Computed values

Formula; Symmetry; Method; Volume [Å³/atom]; observed
FeCoB2; Pmc21; PET-OMat-S (machine-learned potential); 7.8; -
Ag3TaS2Te2; Cmm2; DFT (LDA); 27.3; -
PdPtSe4; P2_1/c, #14; DFT-PBEsol; 19.3; -
HgTe; P3221; PET-OMAD-S (machine-learned potential); 29.9; HgTe (F-43m): volume = 33.70 Å³/atom (diffraction)
Nb4P4SeS3; C2; DFT-PBEsol; 16.1; -
GaBSb2; P3m1, #156; MACE-MPA-0 (machine-learned potential); 23.7; -
CsNaF2; R-3m; DFT-PBEsol; 18.9; -
Cd4Hg2SeS5; P3m1; PET-OMat-S (machine-learned potential); 27.0; -